Compound  Symmetry  Case  Method  Cell volume per atom [Å3/atom]  observed
tetragonal ZnLi₂GeSe₄  No. 121  -  GGA-PBEsol  22.6  ZnLi2GeSe4 (Pc): volume = 23.15 Å³/atom (296 K, diffraction)
trigonal ordered HgS₀.₂₅Te₀.₇₅  No. 156  -  GGA-PBEsol  32.1  -
monoclinic BiLiS  No. 11  -  LDA  23.1  -
cubic SnCdRhRu  No. 216  -  PET-OMat-S (machine-learned potential)  16.8  -
tetragonal Al₂Ru₃Si  No. 123  -  r²SCAN  12.9  -
orthorhombic RuNb₃  No. 71  -  MS0  16.6  -
monoclinic Pb₃Sn₅Si₂  No. 8  -  GGA-PBEsol  33.1  -
B33 NiTi  Cmcm  -1% biaxial strain in the (001) plane  r²SCAN  13.4  unstrained NiTi (P21/m): volume = 13.70 Å³/atom (diffraction)